First-principles data

Ga4BNP4(010) slab in Cm, d_slab = 5.4 Å | HSE06 | ionization potential 5.87 eV
UNi4Zn in F-43m, In substituting for Zn, 1 in 4 | r2SCAN | unit-cell parameter a 6.833 Å | mean distance between the dopant and its 16 nearest neighbours 2.894 Å | ΔV_atom/V_atom 1.843 %
BaAg4Sb2 in P4_2/mnm | PET-OMAD-S (machine-learned potential) | modulus of rigidity (Hill average) 16.08 GPa | aggregate Young's modulus Y (VRH) 44.40 GPa | c11 69.79 GPa | c12 60.41 GPa | c13 50.06 GPa | c33 102.2 GPa
V2Pd5(001) slab in C2/c, d_slab = 10.4 Å | MEAM (force field) | E_surf 2.28 J/m2
TaCo2NiSi5, (11-20) film, about 8 Å thick (on the ordered crystal's own axes) | N12 | electron work function 4.45 eV
HfZrCSi(110) slab in P4/mmm, d_slab = 5.0 Å | PBEsol | electron work function 4.79 eV
HfNb2CN2(110) slab in I4mm, d_slab = 6.7 Å | HSE06 | average DOS within approximately ±0.2 eV of the Fermi level 0.221 states/eV per atom
ordered WGe0.5Si1.5(001) slab in P2_1/m, d_slab = 7.9 Å | HSE06 | average DOS within approximately ±0.2 eV of the Fermi level 0.345 states/eV per atom
Sn2Ge3C in Cm | PET-MAD-S 1.6 (machine-learned potential) | compression modulus 67 GPa
Mg2CdZn2Te5 in I-4m2 | r2SCAN+D3(BJ)-ATM+SOC (remark: doubtful: it includes the strain energy of another functional's geometry) | formation energy per atom -0.71 eV per atom
BaAu2GeTe4(010) slab in I222, d_slab = 7.9 Å | optPBE-vdW | E_vac − E_CBM 4.44 eV
KCrSeTe in R3m | HSE06 | net magnetic moment μ 0.75 μB/atom
Ru2CuAl3, slab model of the (010) surface, thickness ≈ 12 Å, indexed as {110} in the underlying cubic cell, W substituted for the outermost Ru | PBEsol+DMFT | maximum long-time d-shell magnetic moment in the paramagnetic phase 0.058 μB | maximum instantaneous local moment of a d shell 1.354 μB | QP mass enhancement 1.041
HfMoN in P4/nmm | PBEsol | average DOS within approximately ±0.4 eV of the Fermi level 0.423 states/eV per atom | modulus of rigidity (Hill average) 153.1 GPa | aggregate Young's modulus Y (VRH) 386.9 GPa | c11 491.0 GPa | c12 159.4 GPa | c13 165.5 GPa
2H-barium nickelate, point defect Se_Ni, 1-in-6 replacement | r2SCAN | total spin magnetic moment of the cell 2 μB | maximum local spin moment 0.802 μB
ordered Al0.2In0.2Ga0.6P in Cm | optB88-vdW | average electron effective mass 0.12 m₀
AgCuIn2Bi2 in F222, (110) surface, 4.8 Å film | HSE06 (remark: doubtful: it includes the strain energy of another functional's geometry) | E_surf 0.34 J/m2
HfSnS3Te in Cm | r2SCAN | average DOS within approximately ±0.4 eV of the Fermi level 0.076 states/eV per atom
AuCoO2 in R-3m, (11-20) surface, 7.2 Å film | HISS | calculated bandgap 1.03 eV
ordered In0.25Ga0.25Al0.5N in P3m1 | PBEsol | calculated largest energy gap near the Fermi level 0.961 eV | calculated HOMO-LUMO gap 0.961 eV
BeHgS2(11-20) slab in R3m, d_slab = 3.7 Å | HSE12 | ionization potential 7.12 eV
Ga3Al4P7 in R3, neutral P-on-Al antisite (site 2 of 2), 28-atom cell | PBEsol+D3(BJ) | calculated largest energy gap near the Fermi level 1.001 eV | calculated HOMO-LUMO gap 0.192 eV
EuFCl in P4/nmm, S substituting for Cl, 1 in 8 | PBEsol | unit-cell parameter a 4.006 Å | lattice constant c 6.881 Å | mean distance between the dopant and its 13 nearest neighbours 3.194 Å | ΔV_atom/V_atom -1.119 %
ZrTa2Fe3 in P4/mmm, (110) surface, 8.6 Å film | PBEsol | electron work function 4.33 eV
Ga4Al4PAs7 in R3, Ge substituting for Al (site 2 of 2), 1 in 8 | PBEsol (remark: doubtful) | total spin magnetic moment of the cell 0.403 μB | maximum local spin moment 0.042 μB
CoRuP2(001) slab in P2_1/m, d_slab = 5.8 Å | HSE06 | electron work function 5.52 eV
ceria (CeO2) in Fm-3m, (111) surface, 6.2 Å film | r2SCAN-L | ionization potential 6.20 eV; vs experiment: CeO2 (Fm-3m): ionisation energy = 7.55 eV (film, (111) face, photoelectron spectroscopy)
SrAuP in P-6m2 | MACE-MPA-0 (machine-learned potential) | lowest optical-branch frequency at the BZ center (negative for an imaginary mode) 45.73 cm⁻¹
RbMgAgTe2 in I-4m2, (100) surface, 11.2 Å film | HSE06 | calculated bandgap 1.48 eV
Ti2TaGe2 in P4/mbm, (100) surface, 10.2 Å film | HSE03+SOC (remark: doubtful: it includes the strain energy of another functional's geometry) | E_surf 2.54 J/m2
Pd6Bi5AsSb2 in P1, pair in the close arrangement | MS-B86bl | average DOS within approximately ±0.4 eV of the Fermi level 0.432 states/eV per atom
ZrSe2I2 in P-1 | rev-vdW-DF2 (remark: doubtful) | average electron effective mass 1.45 m₀